Al2 Cu2 Ga1 in P3m1 (pressure: 6 GPa) was studied in LAK, where its calculated energy gap equals 0.00 eV.
Within AM05, C7 Ge1 Si6 in R3m is found to have a calculated smallest direct gap of 3.000 eV.
Li2SrTa2O7 in I4/mmm was studied in DFT-PBE, where its hole effective mass m_h* harmonically averaged over directions equals 1.498 m0.
Within WC, cubic Laves phase ZrFe2 is found to have a N(E) within ~0.2 eV of E_F of 0.807 states/eV per atom, a spin polarization near the Fermi level of -13.86 % and a largest atomic spin magnetic moment of 1.819 μB. As measured, it has an ordered moment of 1.56 μB (MgCu2 type, for Fe).
Within DFT-r2SCAN, SiGe in P-6m2 (-1.6% biaxial strain in the (0001) plane) is found to have an atomic volume of 20.7 Å³/atom.
Mn1 P1 S3 in C2/m was studied in DFT (LDA), where its largest atomic spin magnetic moment equals 4.154 μB. Experimentally, Mn1 P1 S3 (C2/m) has an ordered moment of 4.43 μB (monoclinic layered, antiferromagnetic, for Mn, neutron powder diffraction).
O6 Pb1 Sn1 Sr1 Zr1 in Pm (keeping the SrPbZrTiO6 lattice) was studied in DFT-PBE, where its calculated smallest direct gap equals 3.280 eV.
Within DFT-PBE, As2 In3 P1 in P3m1 is found to have a unit-cell parameter a of 4.311 Å, a lattice constant c of 10.57 Å, a crystal density of 5.128 g cm⁻³, a ⟨d_NN⟩ of 2.623 Å, a minimum first-shell distance around P of 2.581 Å and a maximum first-shell bond length around phosphorus of 2.617 Å.
O6 Sn1 Sr2 Zr1 in I4/m was studied in MACE-MPA-0 (machine-learned potential), where its formation energy per atom equals -2.90 eV atom⁻¹.
Within SevenNet-0 (machine-learned potential), InGaPSb in Pmm2 is found to have an atomic volume of 28.0 Å³/atom.
Within DFT-PBEsol, Al1 As1 Ga1 Sb1 in R3m is found to have a hole effective mass m_h* harmonically averaged over directions of 0.111 m0.
Al1 Ga2 Sb3 in I-4m2 was studied in vdW-DF-cx, where its atomic volume equals 29.7 Å³/atom.
Within revPBE, rock salt TiN in Fm-3m ((001) biaxial strain, ε = -4.5%) is found to have an atomic volume of 9.1 Å³/atom. In experiments on unstrained TiN (Fm-3m), the volume is 9.49 Å³/atom (diffraction).
Al2 Ga1 N3 in Cm (keeping the InAl2N3 lattice) was studied in DFT-PBEsol, where its hole effective mass m_h* harmonically averaged over directions equals 0.503 m0.
Within DFT-PBE, Y4HfZrO10 in Amm2 (+1.5% biaxial strain in the (100) plane) is found to have a unit-cell parameter a of 10.80 Å, a cell parameter along the b axis of 4.178 Å, a lattice constant c of 11.40 Å, a crystal density of 5.068 g cm⁻³, a ⟨d_NN⟩ of 2.142 Å and a minimum first-shell distance around Y of 2.223 Å.
Within DFT (LDA), Co2 Fe1 In1 in Fm-3m (keeping the Co2FeAl lattice) (remark: doubtful) is found to have a N(E) within ~0.2 eV of E_F of 0.317 states/eV per atom and a spin polarization near the Fermi level of 20.85 %.
Within HSE06@PBE, Al1 B1 N2 in P3m1 ((0001) biaxial strain, ε = -0.8%) is found to have a calculated smallest direct gap of 6.587 eV.
MoWO5 in Amm2 was studied in SevenNet-l3i5 (machine-learned potential) (remark: without LO-TO splitting), where its top zone-centre optical mode equals 819 cm-1.
Within DFT-r2SCAN, Y2MnFeO6 in P-6m2 (at 4 GPa) (remark: not the ground state) is found to have a N(E) within ~0.2 eV of E_F of 0.097 states/eV per atom, a spin polarization near the Fermi level of 7.59 % and a largest atomic spin magnetic moment of 3.696 μB.
K1 Li1 Nb2 O6 in R3 was studied in BLYP, where its electron band mass equals 0.99 m0.
Within PET-MAD-S 1.6+D3(BJ) (machine-learned potential), Al3 Lu1 O6 in R3 (under uniaxial strain of +1.6% in the [1-100] direction, other dimensions fixed) is found to have an energy relative to the unstrained structure of 2.941 meV/atom and a σ (uniaxial, tension positive) of 6.182 GPa.
Mo2 S2 Se1 Te1 in P3m1 was studied in PBE0, where its calculated energy gap equals 1.48 eV.
Co6 Si6 Zr1 in P6/mmm was studied in GFN1-xTB (tight binding), where its G_Hill equals 67.35 GPa, its isotropic Young's modulus in the Voigt–Reuss–Hill (VRH) scheme equals 179.1 GPa, its C11 equals 212.9 GPa, its C12 equals 134.1 GPa, its C13 equals 116.6 GPa and its C33 equals 499.1 GPa.
Y2C2N4O in C2/c was studied in HSE06@PBE, where its calculated smallest direct gap equals 4.978 eV.
Br1 I1 Pb1 in P3m1 ((0001) biaxial strain, ε = -0.8%) was studied in rev-vdW-DF2, where its energy relative to the unstrained structure equals 0.469 meV/atom and its mean in-plane stress σ_∥ (positive = tensile) equals -0.232 GPa.
Within DFT-PBEsol, Ge1 O8 Ti2 Zr1 in Cmm2 (keeping the HfZrTi2O8 lattice) is found to have a ⟨d_NN⟩ of 1.962 Å and a ⟨d⟩ from the Ge site to its 6 NNs of 1.964 Å.
Hg1 Te1 in F-43m (uniaxial strain ∥ [110]: +0.8%) was studied in DFT (LDA), where its calculated energy gap equals 0.00 eV. In the lab, unstrained Hg1 Te1 (F-43m) shows a band gap of 0.0 eV (300 K).
PbO in Pmn21 (+1.6% biaxial strain in the (010) plane, other dimensions held) was studied in rev-vdW-DF2, where its lowest ω_opt(Γ) (< 0 if imaginary) equals 55.53 cm-1.
Cd5 S2 Se2 Te1 in I-4m2 was studied in PET-OMat-S (machine-learned potential), where its atomic volume equals 29.5 Å³/atom.
Mg1 O2 Zn1 in R-3m (-4.5% biaxial strain parallel to (0001), zero out-of-plane strain) was studied in DFT-PBEsol, where its static relative permittivity equals 11.7.
Co1 W5 in Cmmm was studied in r²SCAN+rVV10, where its N(E) within ~0.2 eV of E_F equals 0.597 states/eV per atom, its spin polarization near the Fermi level equals 8.96 % and its largest atomic spin magnetic moment equals 1.816 μB.
Within DFT-PBEsol, Na2 O4 Te1 in Fddd (remark: doubtful) is found to have a hole effective mass m_h* harmonically averaged over directions of 3.025 m0.